DFT results

CeCs2I6 (Fm-3m, cubic)
functional: HSE
calculated band gap: 1.8 eV

Cu5AuTa2Se8 (P-42m)
functional: r2SCAN+rVV10
net moment: 0.0 μB per atom

lead metavanadate (PbV2O6) (C2/m, monoclinic)
functional: r²SCAN
static permittivity: 20

Cr3Si-type PtNb3, pair: Nb Pt
functional: PET-MAD, in a cluster expansion on structures that the potential relaxed and DFT didn't
remark: or higher
temperature of full disorder by a learned potential's cluster expansion: 4000 K

Sr2Cu2I (P-6m2)
functional: GGA-PBEsol
phonon-limited resistivity at 300 K along the best direction: 13.18 μΩ cm
ratio of the highest to the lowest resistivity by direction: 134.10
resistivity at 300 K of a square wire 8 nm wide: 23.7 μΩ cm

Al2Ag (I4/mmm, tetragonal), wavelength: 4000, thickness: 10
functional: GGA-PBEsol
mean absorption of a small sphere in water from 400 to 700 nm: 6.3 μm² per μm³
mean absorption of a small sphere in water from 700 to 1350 nm: 1.7 μm² per μm³
mean ε2 of the transitions between bands from 800 to 2500 nm: 27.4

Ti3Nd2O9 (C2/m, monoclinic)
functional: HSE
remark: 4f levels left out
calculated band gap: 3.9 eV

CaGe3Sb3Te (P4/mmm, tetragonal)
functional: r²SCAN
energy of formation: -0.2 eV per atom

AgSbI4 (P2/c)
functional: r2SCAN+rVV10
energy of formation: -0.3 eV per atom

AgBa2LiO4 (I4/mmm, tetragonal)
functional: G0W0@r2SCAN, before the exciton
calculated band gap by G0W0, before the exciton: 2.72 eV

CdZnC2O6 (P-3, trigonal)
functional: r²SCAN
volume: 10 Å³ per atom

PdPt2S6 (P3m1), temperature: 300
functional: r2SCAN+rVV10
lattice thermal conductivity in r2SCAN with dispersion forces at 300 K in the best direction: 118.3 W/(m K)
lattice thermal conductivity in its worst direction at 300 K by the Boltzmann equation in r2SCAN: 0.95 W/(m K)
ratio of the lattice thermal conductivity in r2SCAN with dispersion forces at 300 K in the best direction to that in the worst: 124.0
mean lattice thermal conductivity with one isotope of each element at 300 K by the Boltzmann equation in r2SCAN: 85.36 W/(m K)
mean width of the phonons, as a share of their frequency, in r2SCAN with dispersion forces at 300 K: 0.3 %
share of the lattice thermal conductivity that is tunnelling between modes at 300 K by the Boltzmann equation in r2SCAN: 0.0 %

AlPO4 (P21)
functional: r²SCAN
volume: 15 Å³ per atom
lab value: AlPO4 (P3121): volume = 12.89 Å³/atom (diffraction)

CoF2 (P42/mnm)
functional: r2SCAN+U
calculated least direct gap: 3.87 eV

AlRe2Si2 (I4/mmm, tetragonal)
functional: GGA-PBE
density: 11.13 g/cm³
energy above competing phases: 32 meV/atom
cohesive energy: 6.02 eV/atom
states at Fermi level: 0.59 per eV per atom

ScS2CN (P2_1/m, monoclinic)
functional: LDA
density: 2.18 g/cm³

LiAlF4 (F-43m)
functional: r²SCAN
volume: 22 Å³ per atom

silver tungstate (Ag2WO4) (Pmn2_1, orthorhombic)
functional: r²SCAN
density: 7.14 g/cm³
cohesive energy: 4.93 eV/atom
lab value: Ag2WO4 (high-temperature, Pnn2): density = 7.88 g/cm³

BaPtP (P63/mmc), wavelength: 633, thickness: 10
functional: r²SCAN
yellowness b*: 19
chroma C*: 20
share of sunlight that a flat surface absorbs: 48 %
share of daylight that a film 10 nm thick passes: 57 %
width of the hyperbolic range of photon energy: 0.82 eV

ScLa2Si2 (P4/mbm, tetragonal)
functional: r2SCAN+rVV10
frequency of ⁴⁵Sc's highest NQR line: 3.98 MHz

WBa3O5Cl2 (Amm2, orthorhombic)
functional: G0W0@r2SCAN
least direct gap by G0W0 from r2SCAN: 5.72 eV
excess of the least direct gap over the band gap by G0W0 from r2SCAN: 0.00 eV

SnNH3Br2 (Cm, monoclinic)
functional: HSE
calculated least direct gap: 3.47 eV

Ce2N2Te (I4/mmm, tetragonal), temperature: 300
functional: Boltzmann equation in r2SCAN
mean lattice thermal conductivity in r2SCAN at 300 K: 8.3 W/(m K)

Mg4As2S (Fd-3m, cubic)
functional: r2SCAN+rVV10
density: 2.83 g/cm³
energy above competing phases: 146 meV/atom
cohesive energy: 3.25 eV/atom